Sc2Ag12Al7 (space group P-3); r2SCAN; cell volume per atom 17 Å³/atom
NiRhVZn (space group P4mm, #99); r2SCAN; cell volume per atom 13 Å³/atom
GaMg$_{14}$Si (space group Amm2, #38); r2SCAN; cell volume per atom 21 Å³/atom
EuAsO2Cl (space group P21/m); r2SCAN; cell volume per atom 20 Å³/atom
ZrPS (space group P4/nmm); r2SCAN; cell volume per atom 17 Å³/atom
MgNiPt2 (space group I4/mmm); r2SCAN; cell volume per atom 14 Å³/atom
IrPt$_2$Sc$_4$Zn (space group R$\bar{3}$m, #166); r2SCAN; cell volume per atom 18 Å³/atom
Ag$_4$AuGa$_3$ (space group I4/mmm, #139); r2SCAN; cell volume per atom 17 Å³/atom
Pd$_4$Sr$_3$Zn$_4$ (space group Immm, #71); r2SCAN; cell volume per atom 22 Å³/atom
Ag$_2$BaInMg (space group I$\bar{4}$m2, #119); r2SCAN; cell volume per atom 27 Å³/atom
MnTiV$_2$ (space group Immm, #71); r2SCAN; cell volume per atom 13 Å³/atom
CsTbTe$_4$ (space group P4/nbm, #125); r²SCAN+rVV10; cell volume per atom 37 Å³/atom
Ce$_5$N$_8$Th$_3$ (space group R$\bar{3}$m, #166); r2SCAN; cell volume per atom 17 Å³/atom
Br$_6$SeSr$_4$ (space group P4$_2$/nmc, #137); r²SCAN+rVV10; cell volume per atom 35 Å³/atom
Zr9C4O2 (space group P-3c1); r2SCAN; cell volume per atom 15 Å³/atom
bismuth selenoiodide (space group P2$_1$/m, #11); r²SCAN+rVV10; cell volume per atom 36 Å³/atom; vs observed: BiSeI (Pnma): volume 32.34 Å³/atom (293 K, diffraction)